DFT results

With r2SCAN+SOC, we obtain for tetragonal IrO2 in P42/mnm (-3% uniaxial strain along [110]) a mean density of states in a window of roughly ±0.2 eV centred on EF of 0.439 states/eV per atom, a total energy per atom referenced to zero strain of 14.93 meV atom⁻¹ and a longitudinal stress in uniaxial tension (+) or compression (−) of -15.39 GPa. Calculations on orthorhombic AlSi2Y2 in Immm (+0.75% biaxial strain in the (001) plane) with r²SCAN yield a mean density of states in a window of roughly ±0.2 eV centred on EF of 0.448 states/eV per atom, a total energy per atom referenced to zero strain of 1.256 meV atom⁻¹ and a mean biaxial stress (tension positive) of 1.328 GPa. Calculations on tetragonal Pt5SiTl in P4/mmm (+1.5% biaxial strain in the (001) plane) with AM05 yield a mean density of states in a window of roughly ±0.2 eV centred on EF of 0.529 states/eV per atom. With GGA-PBEsol, we obtain for monoclinic Co2RhRu in Cm (+1% biaxial strain in the (010) plane) a mean density of states in a window of roughly ±0.2 eV centred on EF of 1.318 states/eV per atom, an average band velocity magnitude at EF of 2.699 10⁵ m/s, a spin polarization near the Fermi level of -0.08 % and a largest on-site spin moment of 1.456 μB. With r²SCAN, we obtain for orthorhombic AlGaHf2 in Cmmm a mean density of states in a window of roughly ±0.2 eV centred on EF of 0.651 states/eV per atom and an average band velocity magnitude at EF of 4.866 10⁵ m/s. Calculations on rhombohedral CNNb2 in R-3m (+2.4% biaxial strain in the (0001) plane) with DFT-LDA yield a mean density of states in a window of roughly ±0.2 eV centred on EF of 0.443 states/eV per atom, a total energy per atom referenced to zero strain of 18.75 meV atom⁻¹ and a mean biaxial stress (tension positive) of 12.03 GPa. With GGA-PBE, we obtain for a sheet of BrPPbTi (on the lattice of ZrPbPBr) a mean density of states in a window of roughly ±0.2 eV centred on EF of 0.605 states/eV per atom, a spin polarization near the Fermi level of 16.35 % and a largest on-site spin moment of 0.350 μB. Calculations on fluorite-type Al2Pt with GGA-PBE yield a mean density of states in a window of roughly ±0.2 eV centred on EF of 0.398 states/eV per atom, an average band velocity magnitude at EF of 9.962 10⁵ m/s, a shear modulus (VRH average) of 37.61 GPa, an E_VRH of 102.3 GPa, a single-crystal elastic constant C11 of 165.3 GPa and a single-crystal elastic constant C12 of 100.3 GPa. Calculations on cubic GeTa in F-43m with GGA-PBEsol yield a mean density of states in a window of roughly ±0.2 eV centred on EF of 0.821 states/eV per atom, an average band velocity magnitude at EF of 3.800 10⁵ m/s, a single-crystal elastic constant C11 of 105.6 GPa, a single-crystal elastic constant C12 of 94.03 GPa and a single-crystal elastic constant C44 of -14.22 GPa. Calculations on hexagonal CoTe in P63/mmc with GGA-PBE yield a mean density of states in a window of roughly ±0.2 eV centred on EF of 0.859 states/eV per atom and an average band velocity magnitude at EF of 3.481 10⁵ m/s. With GGA-PBEsol, we obtain for orthorhombic CrNb in Cmmm a mean density of states in a window of roughly ±0.2 eV centred on EF of 0.778 states/eV per atom and an average band velocity magnitude at EF of 5.663 10⁵ m/s. Calculations on cubic FeMnO6Sr2 in Fm-3m (at 2.5 GPa) with GGA-PBE (remark: doubtful) yield a mean density of states in a window of roughly ±0.2 eV centred on EF of 0.246 states/eV per atom and a spin polarization near the Fermi level of 55.49 %. Calculations on monoclinic Co2NiPtSi4 in Pm (-1.5% biaxial strain in the (001) plane) with GGA-PBE yield a mean density of states in a window of roughly ±0.2 eV centred on EF of 0.311 states/eV per atom, a total energy per atom referenced to zero strain of 5.860 meV atom⁻¹ and a mean biaxial stress (tension positive) of -5.012 GPa. With GGA-PBE, we obtain for WReS3Se in P3m1 a mean density of states in a window of roughly ±0.2 eV centred on EF of 0.462 states/eV per atom, a spin polarization near the Fermi level of 19.32 % and a largest on-site spin moment of 0.446 μB. With r²SCAN, we obtain for hexagonal AgIn in P-6m2 a mean density of states in a window of roughly ±0.2 eV centred on EF of 0.275 states/eV per atom and an average band velocity magnitude at EF of 11.77 10⁵ m/s. With r²SCAN, we obtain for hexagonal NZr in P63/mmc a mean density of states in a window of roughly ±0.2 eV centred on EF of 0.262 states/eV per atom. With WC, we obtain for SbO2 in P42/mnm a mean density of states in a window of roughly ±0.2 eV centred on EF of 0.320 states/eV per atom. Calculations on L12 Fe3Pd in Pm-3m with vdW-DF-cx yield a mean density of states in a window of roughly ±0.2 eV centred on EF of 1.097 states/eV per atom, an average band velocity magnitude at EF of 3.184 10⁵ m/s, a spin polarization near the Fermi level of -68.95 % and a largest on-site spin moment of 2.681 μB. With LDA (VWN), we obtain for monoclinic Al5Ni in C2/m a mean density of states in a window of roughly ±0.2 eV centred on EF of 0.384 states/eV per atom. Calculations on monoclinic As2BaPd2 in C2/m with MS2 yield a mean density of states in a window of roughly ±0.2 eV centred on EF of 0.464 states/eV per atom. With DFT-LDA, we obtain for tetragonal BiCuSSb in P4/nmm (at 3 GPa) a mean density of states in a window of roughly ±0.2 eV centred on EF of 0.426 states/eV per atom. Calculations on CuIn2 in Amm2 (at 0.5 GPa) with GGA-PBEsol yield a mean density of states in a window of roughly ±0.2 eV centred on EF of 0.383 states/eV per atom. With vdW-DF2, we obtain for fcc Co a mean density of states in a window of roughly ±0.2 eV centred on EF of 1.245 states/eV per atom, an average band velocity magnitude at EF of 3.582 10⁵ m/s, a spin polarization near the Fermi level of -75.94 %, a shear modulus (VRH average) of 78.29 GPa, an E_VRH of 204.8 GPa and a single-crystal elastic constant C11 of 237.8 GPa. When it is measured, the Young's modulus is 199.7 GPa (β (fcc), 298 K) and the C11 is 225 GPa (298 K). When Co (P63/mmc) is measured, the shear modulus is 76.5 GPa. Calculations on tetragonal OPtS in P4/nmm (on the lattice of ZrOS) with GGA-PBE yield a mean density of states in a window of roughly ±0.2 eV centred on EF of 0.636 states/eV per atom.